According to PBE, alpha-TiCu4 has an atomic volume of 12.8 Å³/atom.
Experiment gives CaIn2S4 (Fd-3m) a volume of 22.33 Å³/atom (diffraction). According to HSE06, CaIn2S4 (space group P-3m1) has an atomic volume of 26.9 Å³/atom.
At the r2SCAN+D4 level, AsTeCl (space group Amm2) shows an atomic volume of 32.9 Å³/atom.
According to r2SCAN+rVV10, K2Na2PdSe4 (space group Cmmm) has an atomic volume of 26.0 Å³/atom.
At the r²SCAN level, BaSrThO4 (space group Pmc21) shows an atomic volume of 18.2 Å³/atom.
Experimentally, Na3ScBr6 (P-31c) has a volume of 29.78 Å³/atom (diffraction). According to r2SCAN+rVV10, Na3ScBr6 (space group Fm-3m) has an atomic volume of 31.3 Å³/atom.
According to HSE06, Tl2AgGaF6 (space group Fm-3m) has an atomic volume of 16.6 Å³/atom.
At the PBE level, MnNi4Al (space group Cmcm) shows an atomic volume of 11.6 Å³/atom.
At the HSE06 level, BiGaO3 (space group R3c) shows an atomic volume of 12.2 Å³/atom.
Measurements on Tl3BO3 (P63/m) find a volume of 20.09 Å³/atom (diffraction). At the HSEsol level, Tl3BO3 (space group P63/m) shows an atomic volume of 19.4 Å³/atom.
At the r2SCAN+rVV10 level, TaNbO3F4 (space group P21) shows an atomic volume of 12.8 Å³/atom.
According to r²SCAN, GdRhC6 (space group P-3m1) has an atomic volume of 12.3 Å³/atom.